Calculated properties

Zn2SiO4-III [Pnma], shear strain of +4.5% between the [001] and [010] directions | DD-RSH-CAM | theoretical lowest direct bandgap 7.066 eV; vs measured: unstrained Zn2SiO4 (willemite, R-3): band gap 5.4 eV
WMoSe4 [R3m] | hybrid DFT (HSE06) | theoretical lowest direct bandgap 1.686 eV; vs measured: WMoSe4 (alloy, P63/mmc): smallest direct gap 1.6 eV (80 K, reflectance)